Calculated properties

Q: What does PBEsol give for Ba2O6TaV (space group P4/mmm, tetragonal)?
A: The DOS near E_F (about ±0.2 eV) is 0.282 states/eV per atom, the electron spin polarization in an energy window around E_F is 55.39 %, the Hill shear modulus is 106.7 GPa, the VRH Young's modulus is 263.8 GPa, the second-order elastic constant C11 is 324.9 GPa and the second-order elastic constant C12 is 114.0 GPa.

Q: What does PET-OMat-S (machine-learned potential) give for wurtzite InSb (+3% biaxial strain in the (11-20) plane, other dimensions held)?
A: The E_strain is 16.39 meV per atom and the average in-plane stress (tensile positive) is 2.224 GPa.

Q: What does SevenNet-0 (machine-learned potential) give for O6PbSr2Zr (space group C2/m, monoclinic) (remark: without LO-TO splitting)?
A: The maximum zone-center phonon frequency (no LO-TO splitting) is 681 cm-1.

Q: What does LDA give for BrHg2P (space group R3m, rhombohedral) (-1.5% biaxial strain in the (0001) plane)?
A: The DOS near E_F (about ±0.2 eV) is 0.123 states/eV per atom, the E_strain is 4.840 meV per atom and the average in-plane stress (tensile positive) is -1.843 GPa.

Task: estimate the r²SCAN+rVV10 result for Bi5Sb3Se12 (space group Pm).
Answer: calculated direct band gap 1.156 eV

Task: estimate the PBEsol result for Ni5Pt3Si4 (space group P3m1, trigonal) (+2.25% biaxial strain in the (10-10) plane).
Answer: volume 12.6 Å3/atom

Q: What does HSE06 give for a sheet of Zr2SnPtS8 (on the lattice of Zr2SnPtSe8)?
A: The ionization potential is 7.13 eV.

Task: estimate the rigid-ion Morse (force field) result for Ba2O9SrTi3 (space group Cmmm, orthorhombic) (+2% biaxial strain in the (001) plane, other dimensions held).
Answer: E_strain 10.63 meV per atom and average in-plane stress (tensile positive) 6.417 GPa

Task: estimate the AM05 result for Pb2W (space group P6222, hexagonal) (remark: doubtful).
Answer: volume 21.4 Å3/atom

Q: What does HSE06 give for HfSe8TiZr2 (space group P-4m2, tetragonal)?
A: The calculated direct band gap is 0.906 eV.

Q: What does PBE give for Be2CCaS (space group P3m1, trigonal) (+2.4% biaxial strain in the (0001) plane)?
A: The min. optical phonon freq. at Γ (imag. as negative) is 168.5 cm-1 and the one-third of the trace of the high-frequency dielectric tensor is 7.196.

Q: What does PBEsol give for LiNbO4Zn (space group P4122, tetragonal) (+0.5% biaxial strain in the (100) plane)?
A: The volume is 11.0 Å3/atom.
In the lab, unstrained LiNbO4Zn (P4122) shows a volume of 11.07 Å³/atom (293 K, diffraction).